{"compound": "Pb₂SSe", "space_group": "Pmn2₁, #31", "system": "lattice fixed to that of Sn₂SSe", "method": "rev-vdW-DF2", "calculated bandgap energy [eV]": 0.00, "experiment": "unstrained PbS0.5Se0.5 (alloy, Fm-3m): band gap 0.33 eV (300 K)"}
{"compound": "WSiC₂", "space_group": "P4̄m2, #115", "method": "DFT (r2SCAN)", "DOS at EF [states/eV per atom]": 0.695, "mean Fermi velocity ⟨vF⟩ [10⁵ m/s]": 4.061}
{"compound": "TiSi2C3", "space_group": "I-4m2", "system": "-1% biaxial strain in the (001) plane", "method": "HSEsol", "calculated bandgap energy [eV]": 1.54}
{"compound": "ScInGa₂O₆", "space_group": "R3, #146", "system": "(0001)-plane biaxial strain: +1.5%", "method": "DFT-PBEsol", "calculated minimum direct energy gap [eV]": 2.670}
{"compound": "TlCu₇O₄", "space_group": "P2/m, #10", "method": "DFT (r2SCAN)", "electron effective mass m* [m_0]": 0.18}
{"compound": "TaNb₄C₅", "space_group": "C2/m, #12", "method": "MACE-MPA-0 (machine-learned potential)", "shear modulus (VRH average) [GPa]": 185.6, "polycrystalline Young's modulus (Hill) [GPa]": 471.7, "Voigt-Reuss-Hill Poisson ratio ν_VRH": 0.271, "polycrystalline P-wave velocity [km s⁻¹]": 8.127, "isotropic aggregate VS [km s⁻¹]": 4.557, "elastic Debye temperature θD [K]": 671.3}
{"compound": "Al₆P₃As₂Sb", "space_group": "C2, #5", "method": "DFT-PBEsol", "a [angstrom]": 12.64, "lattice parameter b [angstrom]": 5.650, "c-axis lattice parameter [angstrom]": 7.998, "crystal density [g cm⁻³]": 3.227, "mean nearest-neighbour (NN) spacing [angstrom]": 2.419, "angle between the a and c axes of the conventional cell [degrees]": 108.5}
{"compound": "ilmenite-type calcium stannate", "method": "rSCAN", "volume per atom [A^3/atom]": 13.4, "experiment": "volume 13.29 Å³/atom (diffraction)"}
{"compound": "RuMoCN", "space_group": "P-6m2", "method": "DFT-PBE", "DOS within ~0.2 eV of EF [states/eV per atom]": 0.695}
{"compound": "Hf3ZrS4Se4", "space_group": "P3m1", "system": "+1.6% biaxial strain in the (0001) plane", "method": "HSE06@PBE", "calculated bandgap energy [eV]": 1.49}
{"compound": "rock-salt scandium nitride", "method": "hybrid DFT (HSE06)", "calculated bandgap energy [eV]": 0.91, "experiment": "band gap 0.9 eV"}
{"compound": "TiFe₂Co", "space_group": "Amm2, #38", "method": "DFT-PBE", "a [angstrom]": 8.475, "lattice parameter b [angstrom]": 4.988, "c-axis lattice parameter [angstrom]": 9.278}
{"compound": "GaAlAs2", "space_group": "P3m1", "method": "DFT-PBE", "bulk modulus B [GPa]": 64}
{"compound": "Pb3Sn2TiO9", "space_group": "Pm", "method": "HSE03", "calculated minimum direct energy gap [eV]": 3.103}
{"compound": "Ni2Cu3Al5", "space_group": "P4/mmm", "method": "DFT (r2SCAN)", "calculated bandgap energy [eV]": 0.00}
{"compound": "Sc₂AlBiO₆", "space_group": "R3, #146", "system": "(0001)-plane biaxial strain: -2%", "method": "HSEsol", "calculated bandgap energy [eV]": 4.04}
{"compound": "strontium zirconate", "space_group": "P4/mbm, #127", "method": "SevenNet-l3i5 (machine-learned potential)", "ΔEf [eV atom⁻¹]": -3.23, "experiment": "SrZrO3 (orthorhombic perovskite, Pnma): formation enthalpy -1768 kJ/mol (powder, 298.15 K, emf third-law analysis combined with binary oxide data)"}
{"compound": "TiMoCo₄", "space_group": "P6̄m2, #187", "system": "applied [0001]–[11̄00] shear of +1.2%", "method": "EAM (force field)", "E_strained − E_unstrained [meV/atom]": 0.273, "τ [GPa]": 0.541}
{"compound": "rock-salt TiN", "space_group": "Fm-3m", "system": "-2.4% uniaxial strain along [111]", "method": "DFT-PBE", "DOS within ~0.2 eV of EF [states/eV per atom]": 0.418, "mean Fermi velocity ⟨vF⟩ [10⁵ m/s]": 7.052, "E_strained − E_unstrained [meV/atom]": 7.329, "uniaxial normal stress (compression negative) [GPa]": -9.881}
{"compound": "SrPbSn₂O₆", "space_group": "I4̄2m, #121", "system": "+2% [001] uniaxial strain", "method": "DFT-PBE", "a [angstrom]": 5.720, "c-axis lattice parameter [angstrom]": 8.547, "crystal density [g cm⁻³]": 7.460, "mean nearest-neighbour (NN) spacing [angstrom]": 2.201, "smallest first-neighbour distance of oxygen [angstrom]": 2.076, "maximum first-shell bond length around oxygen [angstrom]": 2.137}
{"compound": "MgCd₂Zn₃O₆", "space_group": "P3m1, #156", "system": "+2% (0001) biaxial strain, out-of-plane dimension fixed", "method": "DFT (LDA)", "calculated minimum direct energy gap [eV]": 0.232}
{"compound": "Ge₃Si₃N₈", "space_group": "R3, #146", "system": "under uniaxial strain of -3.6% in the [0001] direction, other dimensions fixed", "method": "HSE06@PBE", "calculated bandgap energy [eV]": 4.78}
{"compound": "Cr₃MnSe₄", "space_group": "P2/m, #10", "method": "DFT (LDA)", "remark": "not the ground state; doubtful: it includes the strain energy of another functional's geometry", "ΔEf [eV atom⁻¹]": -0.11}
{"compound": "CsRbPtCl₆", "space_group": "F4̄3m, #216", "system": "at 1.5 gigapascals", "method": "DFT-PBE", "volume per atom [A^3/atom]": 28.0}